- HfZr₂Rh₃ (space group Immm), biaxial ε∥ = -0.5%, (001) plane: DFT (r2SCAN) maximum first-shell Hf–neighbour separation r_max 2.711 Å, strain perpendicular to the (001) plane 0.492 %
- C₅H₄N₂O₃S₂ (space group P1̄), pressurized to 0.5 GPa: rVV10 (remark: without LO-TO splitting) top zone-centre optical mode 3418 1/cm
- YTaO4 (space group P-4m2): GW (G0W0@LDA) calculated electronic band gap 3.98 eV [measured: YTaO4 (P2/c): band gap = 5.1 eV (powder, absorption edge and luminescence excitation)]
- Nb₅W₂ (space group R3̄m), cell parameters taken from V₅W₂: DFT (r2SCAN) c33 626.4 GPa, c44 136.0 GPa, Poisson's ratio (Hill) 0.380, longitudinal sound velocity vl (polycrystalline) 6.502 km s⁻¹, transverse sound velocity vt of the polycrystalline aggregate 2.858 km s⁻¹, Debye temperature derived from elastic moduli 398.8 K
- MnNi₃Pd (space group I4mm): DFT (r2SCAN) (remark: doubtful) volume 12.2 Å³ per atom
- Hf₃B₂ (space group P4/mbm): DFT (r2SCAN) volume 14.5 Å³ per atom
- MgTaCo₄Ga₂ (space group P4/mmm), under uniaxial strain of +2.25% in the [110] direction: DFT (r2SCAN) volume 12.6 Å³ per atom
- VNi2Al (space group Fm-3m): hybrid DFT (HSE06) electronic density of states near the Fermi level (within about 0.2 eV) 0.404 states/eV per atom, Fermi velocity averaged over the Fermi surface 4.790 10⁵ m/s
- C₇H₆ClNO₂ (space group P1̄), pressurized to 6 GPa: optB86b-vdW calculated direct band gap 3.186 eV
- HfTi3C2N2 (space group Pmmm), -0.5% biaxial strain in the (001) plane: DFT (r2SCAN) electronic density of states near the Fermi level (within about 0.2 eV) 0.268 states/eV per atom, strain-induced change in total energy 1.050 meV per atom, mean in-plane stress (negative in compression) -3.098 GPa
- CaBNO₅ (space group P3₁21): SevenNet-l3i5 (machine-learned potential) bulk elastic modulus 102 GPa
- Sr₂RhZnN (space group P4/mmm): DFT (PBEsol) E_f -0.47 eV per atom
- Bi₂GeO₅ (space group Cmc2₁), -3.6% axial strain along [010] at fixed cross-section: MACE-MPA-0 (machine-learned potential) strain-induced change in total energy 7.752 meV per atom, σ_uniaxial (tensile > 0) -4.658 GPa
- SnZnTe₂ (space group P3m1): BEEF-vdW E_f -0.28 eV per atom
- Sr2Al2O5 (space group Immm): MACE-MPA-0 (machine-learned potential) volume 20.3 Å³ per atom
- NiCuAl₂ (space group Imm2): DFT (PBEsol) E_f -0.32 eV per atom
- KH₂PO₃S (space group Cm), biaxial ε∥ = +1%, (001) plane: DFT (PBEsol) (remark: without LO-TO splitting) top zone-centre optical mode 2328 1/cm
- InBiTa₂O₈ (space group I4̄): DFT (r2SCAN) E_f -2.45 eV per atom
- Mn4Co5 (space group I4/mmm): DFT (PBEsol) volume 10.9 Å³ per atom
- CrTiBr₅ (space group Immm): r2SCAN+rVV10 net magnetic moment μ 0.71 Bohr magnetons per atom
- ZrCrIr6 (space group P4/mmm): DFT (r2SCAN) net magnetic moment μ 0.16 Bohr magnetons per atom
- Sn₂GeSe₃ (space group C2/c): DFT (PBEsol) E_f -0.36 eV per atom
- TaRhCoCu (space group F-43m): hybrid DFT (HSE06) volume 13.2 Å³ per atom
- BaCa2Zn2MgCd (space group R3m): hybrid DFT (HSE06) E_f -0.13 eV per atom